Calculated properties

According to HSE06, BaTm2ZnO5 in Pnma has a volume of 13.3 Å³/atom. Measurements on it find a volume of 13.57 Å³/atom (diffraction).

At the r2SCAN level, Ba12 O19 V4 in C2 shows a volume of 17.9 Å³/atom.

According to r2SCAN, Pd3PtBi4 in Cm has a volume of 21.5 Å³/atom.

At the HSE06 level, Al1 Ca2 Cl1 O3 in P4/nmm shows a volume of 14.3 Å³/atom.

At the HSE06+D3 level, chalcopyrite AgAlS$_{2}$ in I$\bar{4}$2d shows a volume of 20.5 Å³/atom. In experiments on it, the volume is 20.80 Å³/atom (diffraction).

At the r2SCAN level, La1 Mg4 Y1 in F$\bar{4}$3m shows a volume of 27.1 Å³/atom.

According to r2SCAN, Hf2 N3 Ta1 in C2/c (nonmagnetic calculation) has a volume of 11.3 Å³/atom.

At the HSEsol level, Pb15ZnTe16 in R3m shows a volume of 33.2 Å³/atom.